Computed values

rhombohedral Mg2TiSiO6 [R3], -2.4% [11-20] uniaxial strain / PET-OMat-S (machine-learned potential) / volume per atom 9 Å3/atom
cubic Ta6GaPb [Pm-3] / GGA-PBEsol / volume per atom 18 Å3/atom
trigonal HfSeS [P-3m1], (0001) in-plane biaxial strain of -1.5% / PET-MAD-S 1.6+D3(BJ) (machine-learned potential) / volume per atom 23 Å3/atom
α-HgS / PET-MAD-S 1.6 (machine-learned potential) / volume per atom 25 Å3/atom; vs lab value: volume = 23.55 Å³/atom (diffraction)
VW2CN2 [P3m1], at 2 GPa / MACE-MPA-0 (machine-learned potential) (remark: doubtful: it relaxed to a cell whose proportions differ from the given one's by over 8%) / volume per atom 11 Å3/atom
rhombohedral Zr3CN [R3c], (10-10) in-plane biaxial strain of +1% / GGA-PBE / volume per atom 15 Å3/atom
orthorhombic Na3PS2Se2 [Fmm2] / r²SCAN / volume per atom 23 Å3/atom
tetragonal ZrWMnOs [I-4m2] / PET-OMat-S (machine-learned potential) / volume per atom 16 Å3/atom
Ti3MoAl8 [Amm2], -0.75% uniaxial strain along [100] / r²SCAN / volume per atom 15 Å3/atom
monoclinic In3AlGaN2Sb3 [Cm] / SevenNet-l3i5 (machine-learned potential) (remark: doubtful: it relaxed to a cell whose proportions differ from the given one's by over 8%) / volume per atom 25 Å3/atom
trigonal ScGe2SbTe5 [P3m1] / rev-vdW-DF2 / volume per atom 29 Å3/atom
CsCl-type BePd / SevenNet-0 (machine-learned potential) / volume per atom 11 Å3/atom; vs lab value: volume = 11.13 Å³/atom (diffraction)